First-principles data

Ti2Ta2NbCo5 (P4/mmm), under biaxial strain of +1.5% in the (110) plane | WC | average DOS within approximately ±0.2 eV of the Fermi level: 1.116 states/eV per atom
Mg2AgCd (Fm-3m), -2% uniaxial strain along [111] | DFT (PBEsol) | volume: 19 Å^3/atom
ZrSnSe4 (P-4m2) | DFT (PBE) | minimum optical phonon frequency ω_min at the Γ point (imaginary modes negative): 45.43 1/cm
HgMgS2 (P63mc) | WC | volume: 24 Å^3/atom
WS2 (P63/mmc), +0.75% uniaxial strain along [1-100] | GLLB-SC | computed direct band gap: 2.132 eV; vs experiment: unstrained WS2 (P63/mmc): smallest direct gap = 2.0 eV (300 K, A exciton transition energy, exciton binding not added)
lanthanum(III) sulfide (Pnma), under biaxial strain of +0.5% in the (001) plane | HSE03 | computed VBM–CBM gap: 1.4 eV; vs experiment: unstrained La2S3 (phase not stated): band gap = 2.8 eV
Ag2CuIn3Sn2 (Pm) | LAK | computed VBM–CBM gap: 0.0 eV
tellurium-I, +1.6% uniaxial strain parallel to [1-100] | revPBE | volume: 37 Å^3/atom; vs experiment: unstrained Te (P3121): volume = 33.99 Å³/atom (diffraction)
GaScO3 (R3m) | r2SCAN meta-GGA | conduction-band effective mass: 0.30 m_e
PtCo3Si4 (Amm2), [100], [001] shear strain component = +3.38% | DFT (PBEsol) | magnetization M: 0.2 μB/atom
Zn2SeS (P-4m2) | DFT (PBEsol) | cell length a: 3.888 Å | cell parameter along the c axis: 5.497 Å | ρ: 4.831 g/cm³ | average nearest-neighbor distance ⟨dNN⟩: 2.360 Å | minimum first-shell coordination distance d_min of Se: 2.425 Å | maximum distance from Se to its first-shell neighbors: 2.425 Å
Ni4Zn (R-3m) | DFT (PBE) | cell length a: 2.537 Å | cell parameter along the c axis: 30.57 Å | ρ: 8.774 g/cm³ | average nearest-neighbor distance ⟨dNN⟩: 2.495 Å | minimum first-shell coordination distance d_min of Zn: 2.537 Å | maximum distance from Zn to its first-shell neighbors: 2.547 Å
trigonal elemental selenium, under biaxial strain of -2.4% in the (10-10) plane | PBE+D3(BJ) | cell parameter along the c axis: 5.008 Å | ρ: 5.450 g/cm³ | average nearest-neighbor distance ⟨dNN⟩: 2.431 Å | minimum first-shell coordination distance d_min of Se: 2.427 Å | maximum distance from Se to its first-shell neighbors: 2.439 Å | ε⊥ (normal to the (10-10) plane): 3.613 %; vs experiment: unstrained Se (gray, P3121): density = 4.809 g/cm³ (298 K); unstrained Se (hexagonal (gray, γ), P3121): a = 4.35, c = 4.96 Å (291 K)
Cr2SeTe (Amm2), under biaxial strain of -2.25% in the (100) plane | r2SCAN meta-GGA | magnetization M: 0.0 μB/atom
CaMnPb (P4/nmm) | PET-OMat-S (machine-learned potential) (remark: not the ground state) | minimum optical phonon frequency ω_min at the Γ point (imaginary modes negative): 56.07 1/cm
Sn2Si5C2Ge5 (R3m), +1% uniaxial strain parallel to [0001] | GFN1-xTB (tight binding) | computed VBM–CBM gap: 0.0 eV
TaSnSi (P3212) | DFT (PBE) | computed VBM–CBM gap: 0.0 eV
NbSi3C3Sn (P3m1) | rev-vdW-DF2 | volume: 13 Å^3/atom
Sb2Pb2O7 (Fd-3m) | r2SCAN meta-GGA | enthalpy of formation: -1.5 eV atom⁻¹
Al2SbAs (R3m), under biaxial strain of -2.4% in the (0001) plane | DFT (PBE) | cell length a: 4.129 Å | cell parameter along the c axis: 21.02 Å | ρ: 4.022 g/cm³ | average nearest-neighbor distance ⟨dNN⟩: 2.521 Å | minimum first-shell coordination distance d_min of Al: 2.483 Å | maximum distance from Al to its first-shell neighbors: 2.684 Å
Ta4GeC3 (P-43m) | DFT (PBEsol) | average DOS within approximately ±0.2 eV of the Fermi level: 0.370 states/eV per atom
CrCoCuPb (F-43m) | DFT (PBE) (remark: doubtful) | ρ: 10.40 g/cm³ | average nearest-neighbor distance ⟨dNN⟩: 2.705 Å | cell length a: 6.246 Å | average nearest-neighbor distance at the 8-coordinate Cr site: 2.705 Å
SnPbO3 (Amm2), under biaxial strain of -2.4% in the (001) plane | AM05 | hole effective mass (harmonic mean over directions): 0.869 m_e | elastic strain energy: 13.46 meV/atom | average in-plane stress (tensile positive): -6.557 GPa
Ge3Sn3N8 (R-3m) | DFT (PBEsol) | hole effective mass (harmonic mean over directions): 0.692 m_e